Simulation summary

Calculations on beta-Ti with MACE-MPA-0 (machine-learned potential) yield a C11 of 71.18 GPa, a C12 of 94.95 GPa and a C44 of 31.88 GPa. With PBE+D3(BJ), we obtain for AlI₄Li in P4̄m2 (remark: doubtful: the cell is unstable against strain in DFT) a C11 of 22.78 GPa, a C12 of 31.50 GPa, a C13 of 23.52 GPa, a C33 of 21.32 GPa and a C44 of 7.70 GPa. With MACE-MPA-0 (machine-learned potential), we obtain for Al₂O₆SnZn in P6̄m2 a C11 of 78.53 GPa, a C12 of 394.8 GPa, a C13 of 83.97 GPa, a C33 of 65.33 GPa and a C44 of 45.82 GPa. With PET-MAD-S 1.6 (machine-learned potential), we obtain for In2Pb in Fm-3m a C11 of 31.08 GPa, a C12 of 38.26 GPa and a C44 of -7.31 GPa. With PET-OMat-S (machine-learned potential), we obtain for AgK₅Se₃ in P6̄2m a C11 of 27.19 GPa, a C12 of 22.74 GPa, a C13 of 0.17 GPa, a C33 of 21.63 GPa and a C44 of -2.07 GPa. With PET-OMAD-S (machine-learned potential), we obtain for N₂NbV in P3m1 a C11 of 250.0 GPa, a C12 of 205.2 GPa, a C13 of 214.8 GPa, a C33 of 404.1 GPa and a C44 of -25.65 GPa. With PET-OMat-S (machine-learned potential), we obtain for BaMn₂O₆Sr in P6̄m2 (remark: not the ground state) a C11 of 143.5 GPa, a C12 of 58.88 GPa, a C13 of 25.48 GPa, a C33 of 250.5 GPa and a C44 of -11.62 GPa. With SevenNet-0 (machine-learned potential), we obtain for Zn2PtGa in F-43m a C11 of 97.43 GPa, a C12 of 126.1 GPa and a C44 of 18.13 GPa. With PET-OMAD-S (machine-learned potential), we obtain for ZrSi5C6 in P3m1 (remark: doubtful: the cell is unstable against strain in DFT) a C11 of 383.5 GPa, a C12 of 105.1 GPa, a C13 of 73.22 GPa, a C33 of 446.1 GPa and a C44 of -307.8 GPa. Calculations on N₂Rb₂TeZn₃ in P6/mmm with MACE-MPA-0 (machine-learned potential) yield a C11 of 67.65 GPa, a C12 of 56.13 GPa, a C13 of 10.65 GPa, a C33 of 40.92 GPa and a C44 of -0.53 GPa. Calculations on SSeSn in P3m1 (on the lattice of GeSSe) with PBE+D3(BJ) (remark: doubtful) yield a C11 of 184.3 GPa. With PET-OMAD-S (machine-learned potential), we obtain for NbSi7C8 in P3m1 a C11 of 419.3 GPa, a C12 of 105.4 GPa, a C13 of 88.01 GPa, a C33 of 475.7 GPa and a C44 of -342.2 GPa. With EAM (force field), we obtain for CuAl in Pm-3m a C11 of 53.42 GPa, a C12 of 78.81 GPa and a C44 of 46.53 GPa. Calculations on AlAs₂TlZr in P4̄m2 with PET-OMat-S (machine-learned potential) yield a C11 of 42.51 GPa, a C12 of 32.45 GPa, a C13 of 18.25 GPa, a C33 of 43.01 GPa and a C44 of -0.79 GPa. With PBE, we obtain for Mn2SeTe in P-4m2 (remark: not the ground state) a C11 of 66.15 GPa, a C12 of 30.43 GPa, a C13 of 39.87 GPa, a C33 of 55.68 GPa, a C44 of 18.21 GPa and a Poisson's ratio (Hill) of 0.368. Calculations on fluorite O₂Ti in Fm3̄m with PBEsol (remark: doubtful) yield a C11 of 629.9 GPa. With SevenNet-l3i5 (machine-learned potential), we obtain for LiNaO₂ in P3m1 a C11 of 89.86 GPa, a C12 of 118.9 GPa, a C13 of 21.59 GPa, a C33 of 84.03 GPa and a C44 of 18.43 GPa. As measured, Pt (Fm-3m) has a C11 of 346.7 GPa (cubic, single crystal), a C12 of 245.8 GPa (single crystal, 300 K, inelastic X-ray scattering) and a C44 of 76.5 GPa (single crystal, 300 K). Calculations on Pt in Fm-3m with GFN1-xTB (tight binding) yield a C11 of 197.5 GPa, a C12 of 192.2 GPa and a C44 of -33.40 GPa. With SevenNet-l3i5 (machine-learned potential), we obtain for In2AsF in P4/nmm a C11 of 50.06 GPa, a C12 of 28.57 GPa, a C13 of 23.36 GPa, a C33 of 72.08 GPa and a C44 of -0.66 GPa. With MACE-MPA-0 (machine-learned potential), we obtain for Au₅Ga in R32 a C11 of 122.3 GPa, a C12 of 120.7 GPa, a C13 of 108.9 GPa, a C33 of 152.6 GPa and a C44 of 2.78 GPa. Calculations on Ru in Im3̄m with PBEsol (remark: doubtful: the cell is unstable against strain in DFT) yield a C11 of 56.69 GPa, a C12 of 449.5 GPa and a C44 of 195.3 GPa. With MACE-MPA-0 (machine-learned potential), we obtain for Al₂BGaN₄ in P3m1 a C11 of 230.8 GPa, a C12 of 239.5 GPa, a C13 of 83.30 GPa, a C33 of 450.0 GPa and a C44 of 79.47 GPa. With PET-MAD-S 1.6 (machine-learned potential), we obtain for Li₆S₈SiW in P4̄2m a C11 of 27.31 GPa, a C12 of 2.03 GPa, a C13 of 2.60 GPa, a C33 of 27.28 GPa and a C44 of 2.74 GPa. With PET-OMat-S (machine-learned potential), we obtain for Ag₂RhRu in P4/mmm a C11 of 243.0 GPa, a C12 of 17.49 GPa, a C13 of 103.1 GPa, a C33 of 197.1 GPa and a C44 of 77.50 GPa. With SevenNet-0+D3(BJ) (machine-learned potential), we obtain for NaNbS₃ in R3c a C11 of 67.97 GPa, a C12 of 47.29 GPa, a C13 of 38.04 GPa, a C33 of 62.84 GPa and a C44 of -8.36 GPa. Calculations on CoPd₆Pt in R3̄m with PET-OMat-S (machine-learned potential) yield a C11 of 254.7 GPa, a C12 of 145.4 GPa, a C13 of 99.93 GPa, a C33 of 300.4 GPa and a C44 of 12.43 GPa. With PET-OMat-S (machine-learned potential), we obtain for B2 NbRu (remark: doubtful: the cell is unstable against strain in DFT) a C11 of 199.1 GPa, a C12 of 237.4 GPa and a C44 of 56.54 GPa. With PET-OMat-S (machine-learned potential), we obtain for Li₂TaTe₂ in P4̄m2 (remark: doubtful: it relaxed to a cell whose proportions differ from the given one's by over 8%) a C11 of 18.12 GPa, a C12 of 28.53 GPa, a C13 of 23.07 GPa, a C33 of 39.40 GPa and a C44 of 2.25 GPa. With PET-OMat-S (machine-learned potential), we obtain for InMnNiPt in F4̄3m a C11 of 118.8 GPa, a C12 of 151.1 GPa and a C44 of 63.30 GPa. Calculations on bcc Ni with LDA (remark: doubtful: the cell is unstable against strain in DFT) yield a C11 of 225.0 GPa, a C12 of 265.4 GPa and a C44 of 176.1 GPa. With EAM (force field), we obtain for fluorite-type Al₂Cu in Fm3̄m a C11 of 121.6 GPa, a C12 of 83.66 GPa and a C44 of -6.85 GPa. With PET-OMAD-S (machine-learned potential), we obtain for In₂O in Pn3̄m a C11 of 75.56 GPa, a C12 of 48.73 GPa and a C44 of -27.33 GPa.